Calculated properties

According to r2SCAN+rVV10, La4Si3 (I-43d, cubic) has a volume of 28.7 A^3/atom.
At the r2SCAN level, Ti5Sb3 (Pnma, orthorhombic) shows a volume of 19.1 A^3/atom. As measured, it has a volume of 19.00 Å³/atom (diffraction).
At the r2SCAN level, Ag2ZnSiO4 (Pc, monoclinic) shows a volume of 13.0 A^3/atom. As measured, it has a volume of 12.98 Å³/atom (diffraction).
According to r2SCAN, Ca3Pt2In (Fd-3m, cubic) has a volume of 23.9 A^3/atom.